First-principles data

Cd2PdCuP2 in P-6m2 by r2SCAN meta-GGA (remark: without LO-TO splitting) -> top zone-centre optical mode 350 cm-1
Zr3In in P63/mmc by HSE12s -> incompressibility 102 GPa
ordered Cd0.2Hg0.4Zn0.4S in No. 119 by DFT-LDA -> theoretical bandgap energy 0.3 eV
ScAgSSe in R3m by DFT (PBEsol) -> E_f -1.2 eV/atom
SO3 in No. 14 by DD-RSH-CAM -> theoretical bandgap energy 10.9 eV
CsNaSeF6 in No. 149 by r2SCAN meta-GGA -> static relative permittivity 12
ordered ZnS0.25Se0.75 in No. 156, -1.5% biaxial strain parallel to (0001) by RS-DDH -> theoretical bandgap energy 2.7 eV
PtNiAgAl3 in No. 99, at the lattice parameters of PtNiCuAl3 by HSE06 hybrid DFT -> theoretical bandgap energy 0.0 eV
SrYScTe4 in No. 10, +0.8% biaxial strain parallel to (001) by HSE06 hybrid DFT -> volume per atom 36 Å3/atom
LiTlTiF6 in No. 149 by HSE06 hybrid DFT -> E_f -3.2 eV/atom
Fe4SbAs in Imma by BLYP -> magnetic moment 1.5 μ_B/atom
Nb2Pt in No. 140 by DFT (PBEsol) -> incompressibility 228 GPa
Rb2FCl in R-3m, on the lattice of Cs2FCl by DFT (PBEsol) -> theoretical bandgap energy 4.4 eV
Pb3S2Se in No. 139 by DFT (PBEsol) -> elastic modulus C33 144.3 GPa, elastic modulus C44 18.48 GPa, ν (Hill average) 0.268, longitudinal wave velocity of the polycrystalline aggregate 3.546 km/s, polycrystalline transverse sound velocity 1.998 km/s, Debye temperature (elastic) 221.5 K
rock-salt InTe, -1% uniaxial strain parallel to [111] by HSE06 hybrid DFT -> volume per atom 30 Å3/atom; vs lab value: unstrained InTe (Fm-3m): volume 29.22 Å³/atom (diffraction)
CrAg3Se4 in No. 215 by DFT-LDA (remark: doubtful; without LO-TO splitting) -> top zone-centre optical mode 290 cm-1